- monoclinic ordered Mg$_{0.5}$Zn$_{0.5}$O [Cm]: PBE0@PBE theoretical minimum direct energy gap 4.572 eV; vs measured: Mg0.5Zn0.5O (alloy, P63mc): band gap 4.5 eV (film)
- LiNbO3-type TaLiO$_3$, biaxial ε$_∥$ = +2.4%, (0001) plane: r²SCAN theoretical minimum direct energy gap 4.290 eV; vs measured: unstrained TaLiO3 (R3c): smallest direct gap 4.9 eV (298 K)
- InGa3Al2Sb6 [Cm], -2.4% uniaxial strain along [010], other dimensions held: PBEsol theoretical minimum direct energy gap 0.173 eV
- orthorhombic Si$_2$GeO$_6$ [C222], ε_[100] = +2%, uniaxial: PBE0@PBE theoretical minimum direct energy gap 7.412 eV